Calculated properties

* Au2 Ga2 Sr1 in P4/nmm, at 4 GPa: HSEsol+SOC calculated band gap 0.00 eV
* Au9 Cu2 Fe1 in P4/mmm, on the lattice of FePt9Cu2: SOGGA net moment 0.25 μB per atom
* Ag1 Au1 La2 Mg4 in Amm2, +2.4% biaxial strain in the (010) plane: PBEsol calculated band gap 0.00 eV
* Ne in Im-3m: rSCAN calculated smallest direct gap 13.18 eV [observed: Ne (Fm-3m): band gap 21.7 eV (exciton series limit in absorption and reflection)]
* Cd1 Mg2 O4 Zn1 in P3m1, +1.2% biaxial strain in the (0001) plane: PBEsol mean electron mass 0.24 electron masses
* Ca2 Pd1 Ru1 Zn1 in Imm2: r2SCAN density of states within about 0.2 eV of the Fermi level 0.532 states/eV per atom
* Cu3 Ga1 Te4 in I-42m: PET-OMat-S (machine-learned potential) (remark: without LO-TO splitting) top optical phonon 184 cm⁻¹
* Al2 Ba2 O5 in P4/mmm: TM mean electron mass 0.67 electron masses
* Nb1 Pt3 S8 in C2/m: r2SCAN+rVV10 density of states within about 0.4 eV of the Fermi level 0.250 states/eV per atom
* Ni5 Pt3 in I-4m2: HSE06 (remark: doubtful: the cell isn't fully relaxed) net moment 0.72 μB per atom
* C10H2F4O2Te in P-1: LDA (remark: doubtful) hole mass (harmonic mean over directions) 6.142 m_e
* Co4 Ge2 Si2 V3 in Immm: r2SCAN bulk modulus 209 GPa
* Cl4 Cu2 Mg1 in Ama2: PET-OMat-S+D3(BJ) (machine-learned potential) energy relative to the I-42m order 14.95 meV/atom
* C8H10ClN3O in P-1, at 0.5 GPa: PET-OMAD-S+D3(BJ) (machine-learned potential) (remark: doubtful: it relaxed to a cell whose proportions differ from the given one's by over 8%; without LO-TO splitting) top optical phonon 3374 cm⁻¹
* Pb2TiBiSe6 in R-3, -2% biaxial strain in the (0001) plane: SevenNet-l3i5 (machine-learned potential) volume 28.0 Å³ per atom
* Ni6 Rh3 Ta1 V2 in C2/m, +1.5% biaxial strain in the (100) plane: LDA density of states within about 0.4 eV of the Fermi level 0.956 states/eV per atom
* Co6 Fe5 Ga1 in Immm: PBEsol volume 11.1 Å³ per atom
* Mg1 Sr2 Te3 in P-3m1, P-3m1 order with 33% unlike pairs: HSE06 calculated band gap 2.41 eV
* Cs1 K1 Se1 Te1 in P3m1, +2.4% uniaxial strain along [11-20]: WC mean electron mass 0.37 electron masses
* Ag1 Cu2 Ni2 in I4mm: EAM (force field) (remark: without LO-TO splitting) top optical phonon 265 cm⁻¹
* Al3 Ca2 Mg1 Ni4 in P-4m2, on the lattice of Ca2MgPt4Al3: LDA density of states within about 0.2 eV of the Fermi level 0.633 states/eV per atom
* C2H4O2SSe in Pc, at 1.5 GPa: TM hole mass (harmonic mean over directions) 1.425 m_e
* C24H15F6O8NS8 in P-1: r2SCAN+D3(BJ) volume 10.4 Å³ per atom
* Hf1 Nb4 in C2/m: r2SCAN bulk modulus 157 GPa
* C5 Sn4 W1 in P3m1: AM05 (remark: doubtful: it includes the strain energy of another functional's geometry) energy of formation 0.90 eV per atom
* La3YLu2O9 in P3m1, +1.5% uniaxial strain along [0001], other dimensions held: MACE-MPA-0 (machine-learned potential) energy relative to the unstrained cell 1.570 meV/atom, uniaxial stress, positive in tension 2.244 GPa
* TiW2Al6 in C222: SOGGA volume 15.4 Å³ per atom
* As4 Ga3 Sb1 in P3m1: LDA density of states within about 0.2 eV of the Fermi level 0.313 states/eV per atom
* C1 O2 in P42/mnm, at 3 GPa: SevenNet-0+D3(BJ) (machine-learned potential) lowest optical phonon at the zone centre (negative if imaginary) 122.3 cm⁻¹
* Al1 Ca2 Ga3 Zn4 in C222: r2SCAN elastic Debye temperature 332.8 K
* As3 La4 P1 Pd2 Pt2 in C2: MACE-MPA-0 (machine-learned potential) volume 22.5 Å³ per atom
* B1 Fe3 in I-42m, +3% biaxial strain in the (001) plane, other dimensions held: HISS calculated band gap 0.00 eV